{"formula": "CoDySi3", "sg": "#107", "case": "lattice fixed to that of DyIrSi3", "xc": "LDA+U", "net magnetization [μ_B/atom]": 1.0}
{"formula": "BeTe", "sg": "#136", "case": "under uniaxial strain of -1% in the [110] direction", "xc": "GFN1-xTB (tight binding)", "V/N [A^3/atom]": 22}
{"formula": "GaZn3La4", "sg": "#166", "xc": "vdW-DF3-opt2", "E_form [eV atom⁻¹]": -0.4}
{"formula": "CdHgS2", "sg": "P-4m2", "xc": "HSE03", "remark": "doubtful: it includes the strain energy of another functional's geometry", "energy of mixing ΔE_mix (reference states: CdS and HgS, both in space group F-43m) [meV per atom]": 0.670}
{"formula": "Zn3MgS4", "sg": "#156", "xc": "HSE06", "calculated band-gap energy [eV]": 3.5, "expt.": "Zn0.75Mg0.25S (alloy, P63mc): band gap = 3.95 eV (film, 300 K, optical transmission)"}
{"formula": "NbFeSb", "sg": "F-43m", "case": "-3% biaxial strain in the (001) plane, other dimensions held", "xc": "PBEsol+SOC", "calculated band-gap energy [eV]": 0.5, "expt.": "unstrained NbFeSb (F-43m): band gap = 0.51 eV (at an unstated temperature, from high-temperature transport measurements)"}
{"formula": "Hf4Se3S5", "sg": "#156", "xc": "r2SCAN+D3(BJ)", "V/N [A^3/atom]": 23}
{"formula": "Al2InP2As", "sg": "#156", "xc": "HSE06", "calculated smallest valence-to-conduction band gap at the same k-point [eV]": 1.934}
{"formula": "Ge3Si5", "sg": "#160", "case": "under uniaxial strain of -0.8% in the [0001] direction", "xc": "HSE12s", "calculated smallest valence-to-conduction band gap at the same k-point [eV]": 1.492, "elastic strain energy [meV per atom]": 0.783, "σ_uniaxial (tensile > 0) [GPa]": -1.492}
{"formula": "Ni3Ti2ZrSi3", "sg": "#156", "xc": "GGA-PBEsol", "E_form [eV atom⁻¹]": -0.8}
{"formula": "CuY2O2", "sg": "#139", "xc": "MACE-MPA-0 (machine-learned potential)", "frequency of the lowest Γ-point optical mode (negative values denote imaginary frequencies) [cm⁻¹]": 45.74}
{"formula": "InSr2SbO6", "sg": "#12", "xc": "GGA-PBEsol", "V/N [A^3/atom]": 13}
{"formula": "NiAlGe", "sg": "F-43m", "case": "+2.4% uniaxial strain along [110], other dimensions held", "xc": "WC", "DOS within ~0.2 eV of EF [states/eV per atom]": 0.351, "mean Fermi velocity ⟨vF⟩ [10⁵ m/s]": 8.641}
{"formula": "Zn4MgSe5", "sg": "#119", "xc": "HSE06", "electron effective mass [m_0]": 0.15}
{"formula": "Pd2YGe2", "sg": "#139", "case": "+1% strain along [100], no Poisson relaxation", "xc": "PET-OMat-S (machine-learned potential)", "remark": "without LO-TO splitting", "maximum zone-center phonon frequency (no LO-TO splitting) [cm⁻¹]": 250}
{"formula": "ZrSi2", "sg": "#191", "xc": "mBEEF", "V/N [A^3/atom]": 16, "expt.": "ZrSi2 (Cmcm): volume = 16.71 Å³/atom (diffraction)"}
{"formula": "Mg6Ir2Rh", "sg": "P-3m1", "xc": "r²SCAN", "V/N [A^3/atom]": 16}
{"formula": "AgCs2As", "sg": "#63", "xc": "GGA-PBEsol", "frequency of the lowest Γ-point optical mode (negative values denote imaginary frequencies) [cm⁻¹]": 37.95}
{"formula": "VGeP", "sg": "#107", "xc": "PET-OMAD-S (machine-learned potential)", "frequency of the lowest Γ-point optical mode (negative values denote imaginary frequencies) [cm⁻¹]": 192.1}
{"formula": "MoNb2TiN4", "sg": "#156", "xc": "HSEsol", "DOS within ~0.2 eV of EF [states/eV per atom]": 0.292}
{"formula": "HSbS2", "sg": "C2/m", "xc": "r2SCAN+D3(BJ)", "distance from hydrogen to the closest atom in its first coordination shell [Å]": 1.351, "distance from hydrogen to the furthest atom in its first coordination sphere [Å]": 1.351}
{"formula": "CuNb2", "sg": "#129", "xc": "r²SCAN", "crystallographic density Dx [g/cc]": 8.591, "mean nearest-neighbor separation [Å]": 2.700, "cell parameter a [Å]": 3.266, "unit-cell edge length c [Å]": 9.040, "mean distance between the copper site and the 14 closest atoms [Å]": 2.869}
{"formula": "LiN3", "sg": "#140", "xc": "optPBE-vdW", "hole effective mass (harmonic mean over directions) [m_0]": 1.375}
{"formula": "TaScPb2O6", "sg": "#123", "xc": "HSE06", "calculated band-gap energy [eV]": 3.1}